Simulation summary

crystal	symmetry	case	experiment	functional	calculated band gap [eV]
NaOsF6	Fm-3m	-	-	r2SCAN	2.11
Na4MgSi2Se6	C2	-	band gap = 2.85 eV (monoclinic)	r2SCAN	3.30
orthorhombic TiIrGa	Pnma, orthorhombic	-	-	r2SCAN	0.00
monoclinic K2CS3	C2/m, monoclinic	-	-	r2SCAN	1.61
tetragonal Ag2HgI4	-	-	Ag2HgI4 (I-4): band gap = 2.45 eV (nanostructure, diffuse reflectance)	HSE06	2.23
hexagonal Zr2Se	P6_3/mmc, hexagonal	no spin	-	PBE	0.00
BaFeO3	Pnnm	-	-	r2SCAN+U	1.60
orthorhombic KAg2BS3	Imm2, orthorhombic	-	-	r2SCAN+rVV10	1.77
tetragonal Cs3LaI6	P4_2/m, tetragonal	-	-	HSE06	4.23
rhombohedral Bi2GeTe4	R-3m, rhombohedral	-	band gap = 0.2 eV (0 K)	HSE06	0.87
rhombohedral LiMo2O4	R3m, rhombohedral	-	-	r2SCAN	0.00
SrSiF6	Fm-3m	-	-	HSE06	9.32
rhombohedral Lu3AlO6	R3, rhombohedral	-	-	HSE06	6.13
CoUO3	Pnma	-	-	r2SCAN+U	0.78
trigonal PbCdSe2	P3m1, trigonal	-	-	HSE06	1.60
monoclinic NH3Br	Cm, monoclinic	-	-	r2SCAN+D4	3.80
rhombohedral LaAuO	R-3m, rhombohedral	-	-	PBE	1.10
hexagonal PbBr2	P-62m, hexagonal	-	PbBr2 (Pnma): band gap = 4.1 eV (8 K, two-photon excitation spectroscopy)	HSEsol	2.98
GeS2Br6F6	P-3	-	-	HSE06+D3	3.54
rhombohedral TlBO3	R-3c, rhombohedral	-	-	HSE06	2.22
La3YO6	P3m1	-	-	r2SCAN	4.33
triclinic Sc2Hf5O13	P1, triclinic	-	-	r2SCAN	4.80
BaLu2O4	Pnma	no spin	-	HSE06	4.71
cubic SrPb3S4	Pm-3m, cubic	-	-	HSE06	0.90
tetragonal Ag2Fe3O2F7	P4/mmm, tetragonal	-	-	r2SCAN+U	2.31
skutterudite IrP3	-	-	-	HSE06	0.72
monoclinic Na2CdS2	C2/c, monoclinic	-	-	r2SCAN	2.36
monoclinic Tl2Cu2HfSe4	C2/m, monoclinic	-	-	r2SCAN+rVV10	0.29
lanarkite (Pb2O(SO4))	-	-	-	DD-r2SCANH with spin-orbit coupling	5.22
tetragonal AgGaGeSe4	I-4, tetragonal	-	Ag0.5Ga0.5Ge0.5Se2 (alloy, I-42d): band gap = 1.85 eV (optical absorption)	DD-RSH-CAM with spin-orbit coupling	2.59
hexagonal ZrTiS2	P-6m2, hexagonal	-	-	r2SCAN	0.00
rhombohedral RbGeBr3	R3m, rhombohedral	-	RbGeBr3 (perovskite): band gap = 2.74 eV	HSE06	1.27